* (110) zinc-blende aluminum antimonide surface, d_slab = 17.6 Å: HSE06@PBE E_vac − E_VBM 5.13 eV [experimental value: ionisation energy 5.22 eV ((110) face)]
* (11-20) rhombohedral Hg2AsI surface (space group R3m), d_slab = 6.7 Å: r2SCAN E_vac − E_VBM 5.58 eV
* (10-10) w-boron nitride surface (space group P63mc), d_slab = 4.4 Å: PBE E_vac − E_VBM 5.73 eV
* Cu2SnS3 (space group Cc), (010) surface, 11.4 Å film: SCAN E_vac − E_VBM 5.09 eV [experimental value: Cu2SnS3 (Cc): ionisation energy 5.18 eV (powder, photoemission yield spectroscopy)]
* KO3Br, film with its surfaces parallel to the (11-20) planes, thickness: approx. 12 Å: PBEsol+D3 E_vac − E_VBM 6.31 eV
* (010) orthorhombic digold trioxide surface (space group Fdd2), d_slab = 12.8 Å: PBE E_vac − E_VBM 6.32 eV
* (110) cubic hafnium orthosilicate surface (space group F-43m), d_slab = 5.8 Å: LDA E_vac − E_VBM 5.39 eV
* I-copper tungsten sulfide, nanosheet, 2L: LDA E_vac − E_VBM 5.91 eV
* CaZnF4 (space group I41/a), (001) surface, 11.2 Å film: LDA E_vac − E_VBM 8.69 eV
* wurtzite MgO (space group P63mc), (10-10) surface, 5.7 Å film: HSE06 E_vac − E_VBM 6.67 eV [experimental value: MgO (Fm-3m): ionisation energy 6.7 eV (MIES)]
* (11-20) β-Zr2N2S surface, d_slab = 7.1 Å: HSE06@PBE E_vac − E_VBM 6.22 eV
* (001) cubic silicon disulfide surface (space group Pa-3), d_slab = 8.5 Å: PBEsol (remark: doubtful: the cells may differ in a second way, such as a distortion that only some of them made, so their differences needn't come from the stated change) E_vac − E_VBM 5.10 eV
* (010) monoclinic GeSiO4 surface (space group P21/c), d_slab = 8.7 Å: r2SCAN E_vac − E_VBM 8.88 eV
* (11-20) trigonal CdZnS2 surface (space group P3m1), d_slab = 7.9 Å: RPBE E_vac − E_VBM 6.10 eV
* (0001) corundum-type gallia surface, d_slab = 9.0 Å: r2SCAN E_vac − E_VBM 7.30 eV
* Hf2ZrSe6 (space group P-31m), sheet, 2 layers: PBE0@PBE E_vac − E_VBM 6.26 eV
* (11-20) rhombohedral SnCdSeTe surface (space group R3m), d_slab = 8.5 Å: PBEsol E_vac − E_VBM 4.53 eV
* Ge2AsP (space group Cm), sheet, 2 layers: PBE+D3(BJ) (remark: doubtful) E_vac − E_VBM 4.90 eV
* (100) orthorhombic ZrTi3O8 surface (space group Cmmm), d_slab = 9.7 Å: LDA E_vac − E_VBM 7.62 eV
* (001) wolframite-type magnesium tungsten oxide surface (space group P2/c), d_slab = 5.0 Å: PBE E_vac − E_VBM 7.78 eV
* rhombohedral GST124 (space group R3m), nanosheet, 1-layer: rev-vdW-DF2 (remark: doubtful) E_vac − E_VBM 5.31 eV
* SnHfO4 (space group I41md), (110) surface, 9.7 Å film: PBE0@PBE E_vac − E_VBM 9.46 eV
* monoclinic CdHgBr4 (space group C2/m), nanosheet, 1-layer: r2SCAN+rVV10 E_vac − E_VBM 7.37 eV
* (010) monoclinic MgZn3O4 surface (space group Cm), d_slab = 8.1 Å: PBEsol E_vac − E_VBM 5.90 eV
* Ga8Se7S, nanosheet: PBE+D3 E_vac − E_VBM 5.86 eV
* InTe (space group C2/m), (010) surface, 8.9 Å film: HSEsol E_vac − E_VBM 5.36 eV
* (010) monoclinic Pb3Se2Te surface (space group C2/c), d_slab = 13.2 Å: rev-vdW-DF2 E_vac − E_VBM 4.90 eV
* monoclinic HfZrS4 (space group P2/m), nanosheet, 2L: HSEsol E_vac − E_VBM 6.93 eV
* (11-20) rhombohedral Cd2PI surface (space group R3m), d_slab = 6.5 Å: PBEsol E_vac − E_VBM 5.44 eV
* (010) monoclinic SiSn surface (space group Cm), H-passivated thin film, t = 8.4 Å: r2SCAN E_vac − E_VBM 4.70 eV
* (110) cubic CaMgGe surface (space group F-43m), d_slab = 9.6 Å: PBE E_vac − E_VBM 3.62 eV
* monoclinic HfPtSe4 (space group C2/m), nanosheet, 2L: HSE06@PBE E_vac − E_VBM 5.55 eV